DFT results

PET-OMat-S (machine-learned potential) gives TaIr2Ga (I4/mmm) a lowest ω_opt(Γ) (< 0 if imaginary) of 94.76 1/cm.

HISS predicts that PtZnSi4N4 (P42/mcm) has a calculated E_g of 2.79 eV.

r2SCAN gives KBaHf2O6 (Fm-3m) a crystal density of 7.234 g/cm3 and an average distance from the Hf site to its 6 nearest neighbors of 2.082 Å.

PBEsol predicts that Ga4N2PSb (Cm) has a ΔE_f of -0.03 eV/atom.

r2SCAN predicts that MgPt6Al (P4/mmm) has a ΔE_f of -0.67 eV/atom.

r2SCAN gives C54 TiSi2 (Fddd) (+2.4% uniaxial strain along [001]) an electron-phonon coupling constant λ of 0.308 and an electron mean free path at 300 K of 10.95 nm.

optB88-vdW gives La2Ni2Sn (Immm) a D(E) averaged from about 0.2 eV below to about 0.2 eV above E_F of 0.615 states/eV per atom.

HSE06 predicts that BaMn2Sb2 (I4/mmm) (+2% [100] uniaxial strain) (remark: not the ground state) has a D(E) averaged from about 0.2 eV below to about 0.2 eV above E_F of 0.135 states/eV per atom, a spin polarisation in the vicinity of the Fermi level of -26.38 % and a largest atomic spin magnetic moment of 4.643 μB. In experiments on unstrained BaMn2Sb2 (tetragonal ThCr2Si2-type, I4/mmm), the ordered moment is 3.83 μB (single crystal, for Mn, 6 K, single-crystal neutron diffraction).

PET-OMat-S (machine-learned potential) gives ZrNi3Si2 (P6/mmm) a mean atomic volume of 13.1 Å3/atom.

PBEsol predicts that Ga3NPSb (P3m1) has a bulk modulus B of 76 GPa.

r2SCAN gives β-AgAlO2 (remark: without LO-TO splitting) a highest optical phonon frequency at Γ of 871 1/cm. As measured, AgAlO2 (3-layer polytype, R-3m) has a highest zone-centre phonon of 711 cm⁻¹ (powder, Raman).

r2SCAN predicts that KRbMg3GeP4 (P2) has a mean atomic volume of 25.2 Å3/atom.

HSE06 predicts that Hf2InB2 (Cmmm) has a θ_D from the mean sound velocity of 392.0 K.

N12 predicts that ordered Ga0.2Al0.8As (Imm2) has a ΔE_f of -0.33 eV/atom.

PBEsol gives In2GaBSb4 (Pmm2) a bulk modulus B of 53 GPa.

rVV10 gives O1-NiO2 (remark: doubtful: it relaxed to a cell whose proportions differ from the given one's by over 8%) a mean atomic volume of 10.0 Å3/atom.

MACE-MPA-0 (machine-learned potential) predicts that TiCuB (Cmcm) (biaxially strained by -1.5% in the (001) plane) has an energy difference ΔE with respect to the unstrained lattice of 4.924 meV per atom and a ⟨σ_∥⟩ (tension positive) of -4.975 GPa.

r2SCAN gives Ag2AuAsSe4 (I-4) a D(E) averaged from about 0.2 eV below to about 0.2 eV above E_F of 0.074 states/eV per atom.

PET-OMAD-S (machine-learned potential) gives theta-Al2O3 (C2/m) a θ_D from the mean sound velocity of 841.9 K. In the lab, Al2O3 (sapphire, R-3c) shows a Debye temperature of 1010 K.

PBEsol predicts that LaHfAu2Ga2 (P-6m2) has a D(E) averaged from about 0.2 eV below to about 0.2 eV above E_F of 0.692 states/eV per atom, a polycrystalline shear modulus in the Voigt-Reuss-Hill approximation of 51.80 GPa, an isotropic Young's modulus in the Voigt–Reuss–Hill (VRH) scheme of 133.9 GPa, an elastic tensor component C11 of 214.6 GPa, an elastic tensor component C12 of 90.14 GPa and an elastic tensor component C13 of 72.86 GPa.

r2SCAN+D3(BJ) predicts that AgNCO (P21/m) (-1% biaxial strain in the (001) plane) has an energy difference ΔE with respect to the unstrained lattice of 0.279 meV per atom and a ⟨σ_∥⟩ (tension positive) of -0.321 GPa.

HSE06 gives TbNbSi (P4/nmm) a mean atomic volume of 20.4 Å3/atom.

r2SCAN predicts that Ta3MnRh4 (I4/mmm) has a ΔE_f of -0.48 eV/atom.

mBEEF gives Zr2PtPdGe2 (P-6m2) a mean atomic volume of 17.1 Å3/atom.

PET-OMAD-S (machine-learned potential) gives Ga4AlN4As (R3m) an elastic tensor component C44 of 51.45 GPa, a Poisson's ratio ν_H in the Hill approximation of 0.319, an empirically estimated Vickers hardness of 8.663 GPa, a longitudinal wave velocity of the polycrystalline aggregate of 6.221 km s⁻¹, a v_t (polycrystal) of 3.206 km s⁻¹ and a θ_D from the mean sound velocity of 454.6 K.

HSE06 gives NaLi3Se2 (P-4m2) (on the lattice of NaLi3Te2) a calculated lowest direct bandgap of 3.104 eV.

LDA predicts that MoSiGe (P3212) has a θ_D from the mean sound velocity of 576.4 K.

SevenNet-0 (machine-learned potential) gives KNaSnF6 (P312) (remark: without LO-TO splitting) a highest optical phonon frequency at Γ of 510 1/cm.

r2SCAN predicts that hexagonal Mn3Ge (biaxially strained by +2.4% in the (11-20) plane) has a mean atomic volume of 14.7 Å3/atom.

PBEsol predicts that C15 LaNi2 (Fd-3m) has a mean atomic volume of 15.8 Å3/atom. When it is measured, the volume is 16.80 Å³/atom (diffraction).

r2SCAN predicts that Ba2CoAuN (P4/mmm) (at 1.5 GPa) has a lowest ω_opt(Γ) (< 0 if imaginary) of 37.97 1/cm.

vdW-DF3-opt2 predicts that HgBiP (P3m1) (remark: doubtful: it includes the strain energy of another functional's geometry) has a ΔE_f of 0.13 eV/atom.